CeCu2Si2 (space group I4/mmm) by r2SCAN meta-GGA -> volume 16.4 Å³/atom [expt.: volume 16.59 Å³/atom (198 K, diffraction)]
RbLi2Sb (space group Pmmn) by r²SCAN+rVV10 -> volume 29.1 Å³/atom
Fe3Ir13 (space group Im-3m) by r2SCAN meta-GGA -> volume 13.9 Å³/atom
triclinic NiGaO$_{3}$ (space group P$\bar{1}$, #2) by r²SCAN+U -> volume 9.4 Å³/atom
tetragonal Pt$_{8}$In (space group I4/mmm, #139) by r2SCAN meta-GGA -> volume 15.7 Å³/atom
tetragonal Sc$_{5}$ZrCo$_{4}$ (space group P4/mmm, #123) by r2SCAN meta-GGA -> volume 17.2 Å³/atom
orthorhombic LuMn$_{5}$Al$_{7}$ (space group Imm2, #44) by r2SCAN meta-GGA -> volume 15.3 Å³/atom
orthorhombic Rb$_{2}$Au$_{5}$In$_{3}$ (space group Ibam, #72) by r2SCAN meta-GGA -> volume 26.2 Å³/atom